Computed values

Measurements on unstrained Ag2Se (P212121) find a volume of 19.86 Å³/atom (290 K, diffraction). With DFT (LDA), we obtain for β-Ag₂Se (-1.5% equibiaxial strain in (001)) (remark: doubtful: it relaxed to a cell whose proportions differ from the given one's by over 8%) a cell volume per atom of 18.6 Å³ per atom.